## trigonal MgZn2N2(11-20) slab in P-3m1, 6.6 Å film
HISS results
IP: 5.30 eV

## hexagonal InGaO3 in P63/mmc
PBEsol+SOC results
computed largest spacing between adjacent energy levels near the Fermi level: 1.509 eV
computed highest occupied to lowest unoccupied eigenvalue gap: 1.509 eV
measured: InGaO3 (β-Ga2O3 type, C2/m): band gap 3.3 eV (approximate)

## ZrTi3Sb2P2 in P3m1, neutral Zr-on-Sb antisite (next to 3 Ti and 3 Zr), 32-atom cell
DFT (r2SCAN) results
mean radial displacement of the defect's first coordination shell (positive outward): 0.094 Å
largest displacement magnitude among host-lattice atoms: 0.178 Å

## CaPtIn5 in P4/mmm
SG4 results
DOS within ~0.4 eV of EF: 0.354 states/eV per atom

## trigonal barium zinc oxysulfide in P3m1
DFT-PBEsol results
volume: 20.8 A^3/atom
measured: BaZnOS (Cmcm): volume 19.47 Å³/atom (240 K, diffraction)

## orthorhombic CsKAgSb(110) slab in Ama2, 12.8 Å film
hybrid DFT (HSE06) results
remark: doubtful: the gap is so narrow that the bands may be crossed or inverted
computed minimum vertical band gap: 0.153 eV

## rhombohedral W4Mo3(11-20) slab in R3m, 4.4 Å film
DFT-PBEsol results
E_vac − EF: 4.57 eV

## orthorhombic dinickel silicide in Pmmn
HSEsol results
DOS within ~0.2 eV of EF: 0.234 states/eV per atom

## trigonal TaMoCN in P-3m1, neutral O interstitial defect, 32-atom cell, from the pure elements
r2SCAN+rVV10 results
E_form: 0.81 eV

## MgZnTe2 in Pna21, (010) surface, 8.9 Å film
DFT (r2SCAN) results
IP: 5.89 eV

## monoclinic W4STe7 in Cm
HISS results
computed largest spacing between adjacent energy levels near the Fermi level: 1.078 eV
computed highest occupied to lowest unoccupied eigenvalue gap: 1.078 eV

## tetragonal Hf2Nb2In in I4/mmm, substitutional Ag impurity at the In site, 1 in 5
hybrid DFT (HSE06) results
DOS within ~0.4 eV of EF: 0.742 states/eV per atom

## tetragonal Sr5CaZn4(110) slab in P4/mmm, 10.9 Å film
PET-MAD-S 1.6 (machine-learned potential) results
surface energy γ: 0.53 J m⁻²

## tetragonal Ba4Rh2Ag in I-42d, substitutional Pt impurity at the Ag site, 1 in 4
DFT-PBEsol results
ΔE_sub: -0.94 eV

## TiMoGa in I4mm, Zn substituting for Ga, 1 in 9
SevenNet-l3i5 (machine-learned potential) results
remark: doubtful: it relaxed to a cell whose proportions differ from the given one's by over 8%
ΔE_sub: 0.57 eV

## V5Cr3, (110)-oriented film, about 8 Å thick
DFT-PBEsol results
DOS within ~0.2 eV of EF: 1.111 states/eV per atom

## Au5CuBi4, (110)-oriented film, about 12 Å thick, with P for the outermost Bi
hybrid DFT (HSE06) results
E_vac − EF: 4.67 eV

## trigonal Ga7AlAs8 in P3m1
DD-PBE0 results
computed largest spacing between adjacent energy levels near the Fermi level: 0.952 eV
computed highest occupied to lowest unoccupied eigenvalue gap: 0.952 eV

## perovskite bismuth indate in Pna21
hybrid DFT (HSE06) results
computed minimum vertical band gap: 4.365 eV

## tetragonal CuSnSb2 in I-42d
DFT (LDA) results
computed band gap: 0.00 eV

## orthorhombic Rb2VCl3F(100) slab in Immm, 8.4 Å film
DFT (r2SCAN) results
remark: not the ground state
computed band gap: 1.37 eV

## monoclinic ZnCdHg2Te4 in Cm
DFT-PBEsol results
computed band gap: 0.00 eV

## tetragonal RhPt3(100) slab in I4/mmm, 3.9 Å film
DFT (r2SCAN) results
remark: doubtful
DOS within ~0.2 eV of EF: 1.292 states/eV per atom

## orthorhombic Ru2Co3NiAl6 in Pmmm, substitutional Ga impurity at the Al site (next to 6 Al, 4 Co, 2 Ni and 2 Ru), 1 in 12
hybrid DFT (HSE06) results
remark: doubtful: it includes the strain energy of another functional's geometry
ΔE_sub: -0.15 eV

## tetragonal Mg3IrAu2(110) slab in P4/mmm, 11.0 Å film
r2SCAN+SOC results
remark: doubtful: it includes the strain energy of another functional's geometry
surface energy γ: 1.31 J m⁻²

## orthorhombic Ni8Zn3Hg3Ge2 in Amm2
DFT (LDA) results
DOS within ~0.4 eV of EF: 0.577 states/eV per atom

## gamma-InSe in R3m, W substituting for In (site 2 of 2), 1 in 14
HSE03 results
remark: doubtful
total spin magnetic moment of the cell: 1 μ_B
largest single-site spin moment (m_max): 0.811 μ_B

## cubic MgMnAu2(110) slab in Fm-3m, 6.8 Å film
DFT (r2SCAN) results
surface energy γ: 1.01 J m⁻²

## orthorhombic Zr2S3Se in Pmn21, atomically thin sheet, 4 layers
mBEEF results
remark: doubtful
CBM depth below vacuum: 5.54 eV

## orthorhombic strontium stannate in Imma, substitutional S impurity at the O site (3-fold site), 16.7% S
HISS results
computed largest spacing between adjacent energy levels near the Fermi level: 3.010 eV
computed highest occupied to lowest unoccupied eigenvalue gap: 3.010 eV
measured: undoped SrSnO3 (Pnma): band gap 4.1 eV

## Sc5MnCu4 in P4/mmm, (110) surface, 6.7 Å film
hybrid DFT (HSE06) results
remark: doubtful: it includes the strain energy of another functional's geometry
surface energy γ: 1.36 J m⁻²

## tetragonal YAgSe2(001) slab in P-421m, 8.6 Å film
hybrid DFT (HSE06) results
computed band gap: 2.82 eV